Calculated properties

Calculations on bcc Fe with BLYP yield an average volume per atom of 12.0 Å3/atom. In experiments on Fe (Im-3m), the volume is 11.77 Å³/atom (300 K, diffraction).
With PET-OMat-S (machine-learned potential), we obtain for NaLi₂CuHfSe₄ (P-42m, no. 111) an average volume per atom of 26.5 Å3/atom.
Calculations on LaPdInO4 (I4mm) (at 8 GPa) with DFT (PBE) yield an average volume per atom of 13.1 Å3/atom.
Calculations on T′-La2CuO4 (I4/mmm) with DFT (PBEsol) yield an average volume per atom of 14.0 Å3/atom. As measured, La2CuO4 (Cmce) has a volume of 13.58 Å³/atom (diffraction).
Calculations on Ge3Si11 (Imm2) (at 3 GPa) with DFT (PBEsol) yield a directional harmonic mean hole mass ⟨1/mh*⟩⁻¹ of 0.197 m_e.
Calculations on MnFePt2Ni4 (C2/m) (+1.5% uniaxial strain along [001]) with MACE-MPA-0 (machine-learned potential) yield a strain energy of 2.180 meV/atom and a uniaxial stress σ (positive in tension) of 3.575 GPa.
With DFT (PBEsol), we obtain for L11 PtCu an average volume per atom of 13.4 Å3/atom.
With DFT (PBEsol), we obtain for rock-salt RbBr (Fm-3m) (-3% uniaxial strain along [001], other dimensions held) a CBM effective mass of 0.36 m_e.
Calculations on CsCl-type FeAl (uniaxially strained by +1% along [001]) with RPBE yield an average volume per atom of 12.3 Å3/atom. As measured, unstrained FeAl (Pm-3m) has a volume of 12.32 Å³/atom (diffraction).
Calculations on Na2Te (Fm-3m) (+2.4% uniaxial strain along [111], other dimensions held) with PW91 yield a calculated minimum direct band gap of 1.964 eV.
Calculations on PdCo₂Ni (P4/mmm, no. 123) with PET-OMat-S (machine-learned potential) (remark: without LO-TO splitting) yield a highest phonon wavenumber at q = 0 (without LO–TO splitting) of 236 cm^-1.
With hybrid DFT (HSE06), we obtain for SrLaFe₂O₆ (R32, no. 155) a maximum atom-resolved spin moment of 3.722 μ_B.